compound & space group & case & theory & remark & result & experiment \\
\hline
CuRbC2 & P4/mmm, no. 123 & (110) slab, 6.3 Å film & PET-OMat-S (machine-learned potential) & - & surface energy 0.12 J/m2 & - \\
BaLaS2F & P4/nmm & (100) surface, 4.2 Å film & DFT-PBEsol & - & surface energy 0.57 J/m2 & - \\
Al3Rb2 & I4/mmm, no. 139 & - & DFT-r2SCAN & - & volume 32.3 Å³/atom & - \\
Ag5F3Br2 & C2/m, no. 12 & (100) slab, 5.1 Å film & DFT-r2SCAN & - & electron affinity 4.74 eV & - \\
WUC2 & Pnma, no. 62 & (100) slab, 11.2 Å film & MS-B86bl & - & work function 3.60 eV & - \\
V2Se & P4/nmm, no. 129 & two-dimensional crystal, 3 layers & HSE06+D3(BJ) & - & density of states within about 0.2 eV of the Fermi level 0.566 states/eV per atom & - \\
In3Sc2Sr & P4/mmm, no. 123 & - & vdW-DF-cx & - & density of states within about 0.4 eV of the Fermi level 0.739 states/eV per atom & - \\
Sn2In3PdCa3 & P-62m, no. 189 & (10-10) slab, 6.5 Å film & rev-vdW-DF2 & - & density of states within about 0.2 eV of the Fermi level 0.909 states/eV per atom & - \\
Mo5S3Se7 & Cm, no. 8 & two-dimensional crystal, 2 layers & HISS+SOC & doubtful & ionization potential 5.89 eV & - \\
Al3Pd2PtZr3 & P-62m, no. 189 & - & DFT-HSE06 & - & density of states within about 0.2 eV of the Fermi level 0.493 states/eV per atom & - \\
Zr3Li & I4/mmm, no. 139 & substitutional tungsten impurity at the lithium site, 1 in 8 & DFT-r2SCAN & - & substitution energy 0.22 eV & - \\
In5P4Sb & Imm2, no. 44 & (010) slab, 10.6 Å film & sX-LDA & - & calculated band gap 0.65 eV & - \\
Ti2Si3C5 & Imm2, no. 44 & neutral carbon vacancy (next to 1 Si and 3 Ti), 50-atom cell & DFT-HSE06 & - & calculated widest gap near the Fermi level 1.018 eV; calculated gap between filled and empty levels 0.166 eV & - \\
AlZn4Sr2Ge3 & P-4m2, no. 115 & neutral zinc vacancy (site 1 of 3), 30-atom cell & DFT-r2SCAN & - & mean outward shift of the defect site's first shell of neighbours -0.022 Å; largest shift of a host atom 0.097 Å & - \\
Ir2Sc12TeSe3 & P-6, no. 174 & - & PET-OMAD-S (machine-learned potential) & - & transverse speed of sound in a polycrystal 2.507 km/s; elastic Debye temperature 307.3 K & - \\
WPd9Zn2 & P4/mmm & Ni substituting for Pd (site 2 of 4), 1 in 36 & DFT-r2SCAN & - & lattice constant a 3.866 Å; lattice constant c 11.72 Å; mean distance from the doped site to its 12 nearest neighbours 2.694 Å; change in volume per atom -0.468 % & - \\
GaRh3La2Si4 & P-4m2, no. 115 & neutral rhodium vacancy (5-fold site), 30-atom cell & DFT-r2SCAN & - & mean outward shift of the defect site's first shell of neighbours -0.047 Å; largest shift of a host atom 0.406 Å & - \\
NiNaO2 & Pmmn, no. 59 & - & CHGNet 0.3.0 (machine-learned potential) & - & volume 10.3 Å³/atom & NiNaO2 (C2/m): volume = 9.98 Å³/atom (diffraction) \\
ThNF & R-3m, no. 166 & - & DFT-HSE06 & - & formation energy -2.99 eV/atom & - \\
BaCaCu8P4 & C2/m & - & DFT-r2SCAN & - & calculated band gap 0.00 eV & - \\
Al3P2Sb & Imm2, no. 44 & (100) slab, 12.1 Å film & DFT-PBEsol & - & ionization potential 5.41 eV & - \\
K2Cu3Ge5O14 & P-1 & neutral O vacancy (site 6 of 7), 48-atom cell & DFT-r2SCAN & - & calculated widest gap near the Fermi level 0.559 eV; calculated gap between filled and empty levels 0.559 eV & - \\
NiCo2Ta & P4/mmm, no. 123 & neutral nickel vacancy, 32-atom cell, from the pure elements & DFT-PBEsol & - & formation energy 2.53 eV & - \\
Ru3Cr & Pmmn, no. 59 & (100) slab, 8.4 Å film & r2SCAN+rVV10 & - & work function 4.85 eV & - \\
Zn4YMg8 & I4/mmm, no. 139 & - & DFT-r2SCAN & - & density of states within about 0.4 eV of the Fermi level 0.323 states/eV per atom & - \\
rutile PbO2 & - & (110) slab, 10.6 Å film & DFT-HSE06 & - & ionization potential 8.05 eV & - \\
NaAgCl6 & P-1 & S substituting for Cl (3-fold site), 1 in 24 & r2SCAN+D3(BJ) & - & substitution energy 2.17 eV & - \\
MnBi2S4 & P-1 & Al substituting for Mn (site 2 of 2), 1 in 4 & DFT-PBEsol & not the ground state; doubtful: it relaxed to a cell whose proportions differ from the given one's by over 8% & net spin moment of the cell 14.25 μB; largest spin moment on one atom 4.132 μB & - \\
Ga6PSb5 & Pm, no. 6 & - & vdW-DF3-opt2 & - & density of states within about 0.4 eV of the Fermi level 0.057 states/eV per atom & - \\
Mo2Cr3V4 & Cm, no. 8 & - & SevenNet-l3i5 (machine-learned potential) & - & transverse speed of sound in a polycrystal 2.459 km/s; elastic Debye temperature 350.6 K & - \\
eldfellite (FeNaS2O8) & - & neutral interstitial hydrogen atom, 36-atom cell, from the pure elements & DFT-r2SCAN & not the ground state & formation energy -0.40 eV & - \\
Al4InCo5 & P4/mmm, no. 123 & (101) slab, 11.1 Å film & optPBE-vdW & - & magnetic moment 0.21 μB/atom & - \\